Simulation summary

formula, space group, functional, remark, cell volume per atom [Å³ per atom], experiment
γ-Mg₂SiO₄, -, rigid-ion Morse (force field), -, 9.7, volume 9.36 Å³/atom (diffraction)
Ga₄SbAs₂P, P-42m, DFT (PBEsol), -, 23.4, -
L12 Fe₃Pt, -, EAM (force field), -, 11.9, volume 12.97 Å³/atom (diffraction)
ordered Ta₀.₅Nb₀.₅C, P4/mmm, revPBE, -, 11.4, -
MoW2O9, Cmmm, PBE+U, -, 15.3, -
bcc In, -, DFT (PBEsol), -, 25.4, In (I4/mmm): volume 26.14 Å³/atom (diffraction)
PdNiSi₂, Pmn2₁, DFT (PBEsol), -, 13.3, -
CaMnBi2, P4/nmm, PET-OMat-S (machine-learned potential), not the ground state, 27.9, volume 28.05 Å³/atom (diffraction)
PbSbAsO₆, P312, MACE-MPA-0 (machine-learned potential), -, 14.3, -
Ag3Ir, Pm-3m, DFT (PBE), -, 16.8, -
CsTlBr₃, Pm-3m, RPBE, -, 44.0, -
ordered TiCl₁.₅I₁.₅, Pm, PBE+D3(BJ), -, 29.4, -
Al₇BN₈, P3m1, DFT (r2SCAN), -, 9.8, -
ordered Cd₀.₂₅Zn₀.₇₅S, P3m1, DFT (PBE), -, 21.5, -
CrFeSeTe, P3m1, DFT (PBEsol), -, 17.0, -
K2NiF4-type Ba₂PbO₄, -, DFT (LDA), -, 17.3, volume 17.44 Å³/atom (diffraction)
ordered Sc₀.₆Al₀.₄N, Immm, DFT (PBE), -, 10.3, -
Ag₂Se, Fm-3m, DFT (PBEsol), -, 20.8, Ag2Se (P212121): volume 19.80 Å³/atom (diffraction)
ordered ZnTe₀.₂₅S₀.₇₅, P-43m, DFT (PBE), -, 22.4, -
TaIrSi, Pnma, DFT (PBEsol), -, 14.6, volume 14.64 Å³/atom (diffraction)
LiZn₃, P6₃/mmc, DFT (LDA), -, 12.7, -
Zn₂InAl₃O₈, Cm, MACE-MPA-0+D3(BJ) (machine-learned potential), -, 10.6, -
ScInN2, P3m1, r2SCAN+D3(BJ)-ATM, -, 14.8, -
KSn₄P₃O₁₂, R3c, DFT (r2SCAN), -, 17.0, "volume 16.74 Å³/atom (293 K, diffraction)"